Calculated properties

| formula | space group | system | theory | remark | result | observed |
|---|---|---|---|---|---|---|
| Mg3ZnSeTe3 | P3m1 | - | MS2 | - | hole effective mass (harmonic mean over directions) 0.385 m_e | - |
| β-SnSe | Cmcm, orthorhombic | -1% uniaxial deformation along [001] | mBJ | doubtful | hole effective mass (harmonic mean over directions) 0.114 m_e | unstrained SnSe (Pnma): hole mass 0.35 m_e (photoemission) |
| La2GeBr2 | P-3m1, trigonal | strained +2.25% in shear between [1-100] and [11-20] | HLE16 | doubtful | hole effective mass (harmonic mean over directions) 2.829 m_e | - |
| HfLi2Na2S2O2 | C2/m, monoclinic | - | SCAN | - | hole effective mass (harmonic mean over directions) 0.665 m_e | - |
| Al2In2B3N7 | Imm2, orthorhombic | - | vdW-DF-C09 | - | hole effective mass (harmonic mean over directions) 0.720 m_e | - |
| Al2B6N5P3 | P3m1, trigonal | - | LDA | doubtful: the gap is so narrow that the bands may be inverted | hole effective mass (harmonic mean over directions) 0.384 m_e | - |
| IrKSe2 | P-3m1, trigonal | - | r2SCAN | - | hole effective mass (harmonic mean over directions) 0.950 m_e; Voigt–Reuss–Hill shear modulus 36.64 GPa; polycrystalline Young's modulus (Hill) 92.45 GPa; second-order elastic constant C11 138.6 GPa; second-order elastic constant C12 47.25 GPa | - |
| C7H6N4Se | P-1, triclinic | - | rVV10 | - | hole effective mass (harmonic mean over directions) 2.272 m_e | - |
| C4H8N2O2Se | P-1 | +3% uniaxial strain along [010], other dimensions held | rVV10 | doubtful | hole effective mass (harmonic mean over directions) 3.799 m_e | - |
| Y4Ag4Se3STe4 | Pm | - | PBEsol | - | hole effective mass (harmonic mean over directions) 0.727 m_e | - |
| AgLuOSe | P4/nmm, tetragonal | - | PBEsol+SOC | - | hole effective mass (harmonic mean over directions) 0.282 m_e | - |
| SeBr3 | Cm, monoclinic | in the unit cell of TeBr3 | r2SCAN+D3(BJ) | doubtful | hole effective mass (harmonic mean over directions) 3.054 m_e | - |
| C5H6N4S | P21, monoclinic | - | r2SCAN+D3(BJ)-ATM | - | hole effective mass (harmonic mean over directions) 4.096 m_e | - |
| Li2MgSiSe4 | I-42m, tetragonal | - | LDA | - | hole effective mass (harmonic mean over directions) 1.210 m_e | - |
| InCdBr3 | Pnma, orthorhombic | - | PBEsol | - | hole effective mass (harmonic mean over directions) 1.620 m_e | - |
| SrCdS2O8 | R-3 | - | PBEsol+D3(BJ) | doubtful | hole effective mass (harmonic mean over directions) 3.040 m_e | - |
| TaLiO3 | Pnma, orthorhombic | under 3 GPa | SG4 | - | hole effective mass (harmonic mean over directions) 2.915 m_e | - |
| SnCs2Br4I2 | I4/mmm, tetragonal | - | HSE06 | doubtful | hole effective mass (harmonic mean over directions) 1.138 m_e | - |
| AlInS3 | P63/mmc, hexagonal | ε_biax = +2% in the (10-10) plane | LDA | doubtful | hole effective mass (harmonic mean over directions) 0.932 m_e | - |
| YGeTaO6 | P312, trigonal | ε_biax = -2% in the (0001) plane | mBJ | doubtful | hole effective mass (harmonic mean over directions) 2.754 m_e | - |
| C8H6Cl4 | P-1, triclinic | in the unit cell of C8H6Br4 | EV93 | doubtful | hole effective mass (harmonic mean over directions) 4.917 m_e | - |
| P8S9 | R-3m, rhombohedral | - | r2SCAN+D3(BJ) | - | hole effective mass (harmonic mean over directions) 0.425 m_e | - |
| Al2Ga2AsSb3 | Fmm2, orthorhombic | Amm2 ordering | r2SCAN | - | hole effective mass (harmonic mean over directions) 0.159 m_e; ΔE relative to the Pmm2 configuration -3.105 meV per atom | - |
| C20H8O2 | P21/c | - | HSE06+D3 | doubtful | hole effective mass (harmonic mean over directions) 3.383 m_e | - |
| dry ice (CO2) | - | under 1.5 GPa | HSE06+D3 | doubtful | hole effective mass (harmonic mean over directions) 4.030 m_e | - |
| MgCN2 | R-3m, rhombohedral | -3% axial strain along [0001] at fixed cross-section | r2SCAN | - | hole effective mass (harmonic mean over directions) 1.132 m_e; energy relative to the unstrained structure 12.63 meV per atom; uniaxial stress (+ tensile, − compressive) -12.61 GPa | - |
| SnZnAsP | I212121, orthorhombic | +3.6% uniaxial deformation along [100] | PBEsol+U | - | hole effective mass (harmonic mean over directions) 0.082 m_e; energy relative to the unstrained structure 5.915 meV per atom; uniaxial stress (+ tensile, − compressive) 2.376 GPa | - |
| Cu2BiAlSe4 | I-42m | - | mBJ | - | hole effective mass (harmonic mean over directions) 0.725 m_e | - |
| Ge2PbCl7F | Cm | - | LDA | - | hole effective mass (harmonic mean over directions) 1.775 m_e | - |
| C18H10Cl2O2Te2 | P-1 | - | HSE06+D3 | doubtful | hole effective mass (harmonic mean over directions) 3.152 m_e | - |
| InLuTe3 | Cmc21, orthorhombic | - | r2SCAN+D3(BJ) | - | hole effective mass (harmonic mean over directions) 0.375 m_e | - |
| BaSr2BN3 | P4/mmm, tetragonal | - | r2SCAN | doubtful | hole effective mass (harmonic mean over directions) 0.767 m_e | - |